DFT (r2SCAN) run on Ta2CoIrGe2 [Cmm2] finished: theoretical density = 12.07 g/cm3, average distance from each atom to its closest neighbor = 2.507 Å, cell parameter a = 8.333 Å, lattice parameter b = 8.398 Å, c-axis lattice parameter = 5.965 Å, average bond length from Co to its 8 closest atoms = 2.527 Å
optB88-vdW run on ordered Hg0.125Zn0.875Se0.125Te0.875 [Pm], Se(Te) (q = 0) (site 7 of 7), relative to the pure elements, supercell of 32 atoms (remark: doubtful: it includes the strain energy of another functional's geometry) finished: formation enthalpy = -0.4 eV
rVV10 run on CdSbO2F [P2_1/m], freestanding sheet, 1L finished: cleavage energy = 1.0 J/m^2
DFT (r2SCAN) run on SrIr2In2 [P4/nmm], (100) surface plane, t_film = 9.0 Å finished: vacuum work function = 3.9 eV
DFT-PBEsol run on CaLaCo4As4 [P4/mmm], (101) surface plane, t_film = 14.8 Å finished: γ_surf = 1.2 J/m^2
hybrid DFT (HSE06) run on Ca3Cu2Mn2Sb4 [P-3m1], Sb(i) (q = 0), relative to the pure elements, supercell of 33 atoms (remark: doubtful: it includes the strain energy of another functional's geometry) finished: formation enthalpy = 4.5 eV
r2SCAN+D3(BJ) run on ordered ScHf0.5Zr2Ti0.5 [P4/mmm] finished: mean density of states in a window of roughly ±0.4 eV centred on EF = 1.407 states/eV per atom
DFT-PBEsol run on TiCuAl4 [I4/mmm], Al(Cu) (q = 0), cell size N_atoms = 24 finished: mean density of states in a window of roughly ±0.4 eV centred on EF = 0.731 states/eV per atom
DFT-PBEsol run on ordered Hf0.2Zr0.8C [I4/mmm], (110) surface plane, t_film = 7.0 Å finished: γ_surf = 1.9 J/m^2
optB86b-vdW run on ordered Si1.5Ge0.5C3 [Cm] (remark: doubtful: it includes the strain energy of another functional's geometry) finished: mixing enthalpy with respect to Cm Si2C3 and Cm Ge2C3 = -9.888 meV atom⁻¹
hybrid DFT (HSE06) run on Pt5Cu6Zn [Immm], (001) surface plane, t_film = 5.7 Å finished: calculated band gap = 0.0 eV
TASK run on BaAuBiSe3 [P2_1/m], (001) surface plane, t_film = 9.1 Å finished: calculated lowest direct bandgap = 1.916 eV
DFT-PBEsol run on Co4AgAl5 [P4/mmm], Au(Ag), sublattice concentration 1/4 finished: cell parameter a = 2.817 Å, c-axis lattice parameter = 15.36 Å, average distance from the dopant site to its 12 nearest neighbors = 2.813 Å, volumetric strain based on volume per atom = -0.022 %
mBEEF run on SrPdAl3, (100)-cut slab, roughly 13 Å in thickness, outermost Al sites occupied by Mg finished: calculated band gap = 0.0 eV
DFT-PBEsol run on ordered Ta0.75Nb0.25NiPt [Pmm2] finished: average bond length from Ta to its 12 closest atoms = 2.730 Å
DFT-PBEsol run on MoAl2 [Cmcm], (001) surface plane, t_film = 7.3 Å finished: mean density of states in a window of roughly ±0.2 eV centred on EF = 0.781 states/eV per atom
hybrid DFT (HSE06) run on pseudobrookite-type aluminium titanate, P(Al), sublattice concentration 1/12 (remark: doubtful: the cell isn't fully relaxed) finished: substitutional energy = 5.6 eV
DFT (r2SCAN) run on Hg7STe6 [I-4m2], Au(Hg) (site 4 of 4), sublattice concentration 1/14 (remark: doubtful) finished: total spin moment ms of the cell = 0.333 Bohr magnetons, maximum spin magnetic moment on a single atom = 0.048 Bohr magnetons
DFT (r2SCAN) run on Ba4PdZn3 [Pmm2], V(Zn) (q = 0) (site 1 of 3), cell size N_atoms = 32 finished: largest host-atom relaxation distance = 0.223 Å
TASK run on Ge2As2Te5 [P-3m1], Re substituting for Ge, 25% Re (remark: doubtful: the moment doesn't fit the electron count, so bands are partly filled on this k-mesh) finished: total spin moment ms of the cell = 1.214 Bohr magnetons, maximum spin magnetic moment on a single atom = 1.813 Bohr magnetons
MACE-MPA-0 (machine-learned potential) run on BaBiBO4 [C2/m], neutral O interstitial, 42-atom cell, from the pure elements finished: formation enthalpy = 0.4 eV
DFT (LDA) run on Li2ZnGeS4 [C2] finished: volume = 19 Å3/atom; vs experiment: Li2ZnGeS4 (Pc): volume 19.84 Å³/atom (296 K, diffraction)
DFT-PBEsol run on Cs5CuAs2 [R-3m] finished: formation energy from the elements = -0.3 eV atom⁻¹
DFT (r2SCAN) run on CdHg5Te6 [P3m1], Hg(Te) (q = 0) (site 3 of 6), cell size N_atoms = 36 finished: mean outward NN displacement Δr around the defect = 0.042 Å, largest host-atom relaxation distance = 0.241 Å
rVV10 run on Ni2Al2Se5 [P-3m1], freestanding sheet, 1L (remark: not the ground state; doubtful) finished: cleavage energy = 0.3 J/m^2
PET-OMAD-S (machine-learned potential) run on Mg3Hf2TaN6 [C2/m], V(Mg) (q = 0) (site 2 of 2), relative to the pure elements, supercell of 36 atoms finished: formation enthalpy = 2.1 eV
DFT-PBEsol run on AgCu2MnSe4 [I-42m] finished: cell parameter a = 5.608 Å, c-axis lattice parameter = 10.72 Å
DFT-PBEsol run on Sc5SiSe4 [I4/m], (100) surface, 12.8 Å film finished: mean density of states in a window of roughly ±0.2 eV centred on EF = 0.559 states/eV per atom
MACE-MPA-0 (machine-learned potential) run on Ga2SiS [I-42d], (110) surface plane, t_film = 7.8 Å finished: γ_surf = 0.6 J/m^2
BEEF-vdW run on ordered Hf1.5Ti0.5Pt3Ni3 [Fmm2] (remark: doubtful: the average over energy may be far from the value at the Fermi level itself, and can even change the other way) finished: mean density of states in a window of roughly ±0.4 eV centred on EF = 0.455 states/eV per atom
DFT (r2SCAN) run on MoPAs [C2/m], (110) surface plane, t_film = 11.8 Å finished: vacuum work function = 4.8 eV
DFT (r2SCAN) run on Fe2Pt3Ni [P4/mmm], (110) surface, 5.7 Å film finished: mean density of states in a window of roughly ±0.2 eV centred on EF = 0.748 states/eV per atom, spin polarization near EF = -69.19 %, maximum spin magnetic moment on a single atom = 3.482 Bohr magnetons